{"formula": "MgBr2", "sg": "P-3m1", "xc": "B3LYP", "remark": "it relaxed far from the starting structure", "formation energy [eV atom⁻¹]": -1.73, "observed": "formation enthalpy = -517 kJ/mol (trigonal)"}
{"formula": "BaY2ZnO5", "sg": "Pnma", "xc": "PBE0", "formation energy [eV atom⁻¹]": -3.01}
{"formula": "chalcostibite CuSbS2", "xc": "vdW-DF2", "formation energy [eV atom⁻¹]": -0.33, "observed": "formation enthalpy = -119 kJ/mol (298 K, EMF)"}
{"formula": "Co3V", "sg": "P63/mmc, No. 194", "xc": "vdW-DF2", "net magnetic moment μ [μB per atom]": 0.00}
{"formula": "full-Heusler SnZrNi2", "xc": "PBE0", "a [Å]": 6.253, "observed": "a = 6.276 Å (diffraction)"}
{"formula": "trigonal SrGe2", "xc": "GGA-PBE", "formation energy [eV atom⁻¹]": -0.50}
{"formula": "CrPdO2", "sg": "R-3m, No. 166", "xc": "DFT-LDA", "remark": "in its own antiferromagnetic order", "net magnetic moment μ [μB per atom]": 0.00}
{"formula": "Au2Hf", "sg": "I4/mmm, No. 139", "xc": "r²SCAN+rVV10, corrected for spin-orbit coupling", "formation energy [eV atom⁻¹]": -0.64}
{"formula": "MgBaF4", "sg": "Cmc21, No. 36", "xc": "r²SCAN+D4", "static dielectric constant ε0": 10.4, "observed": "MgBaF4 (Cmc21): static permittivity = 10 (film)"}
{"formula": "pyrite-type OsTe2", "xc": "r²SCAN, corrected for spin-orbit coupling", "calculated band gap [eV]": 0.00}
{"formula": "M-type hexaferrite Fe12PbO19", "xc": "r²SCAN+U", "a [Å]": 5.906, "lattice parameter c [Å]": 23.056, "observed": "a = 5.877, c = 23.02 Å (M-type hexagonal ferrite)"}
{"formula": "C15 Rh2Lu", "sg": "Fd-3m, No. 227", "xc": "r²SCAN+D3", "formation energy [eV atom⁻¹]": -0.79}
{"formula": "cubic Laves phase Fe2Gd", "xc": "r²SCAN+D4", "net magnetic moment μ [μB per atom]": 1.12, "observed": "saturation moment per atom = 1.2 μB (C15 Laves (MgCu2 type))"}
{"formula": "Ti10SrBa9O30", "sg": "P4, No. 75", "xc": "r²SCAN", "binding energy per atom relative to free atoms [eV atom⁻¹]": 6.45}
{"formula": "thiospinel V2CuS4", "xc": "GGA-PBE", "remark": "in its own antiferromagnetic order", "net magnetic moment μ [μB per atom]": 0.00}
{"formula": "AuTeI", "sg": "P21/c, No. 14", "xc": "GGA-PBE", "mean atomic volume [Å³/atom]": 37.7, "observed": "volume = 32.36 Å³/atom (diffraction)"}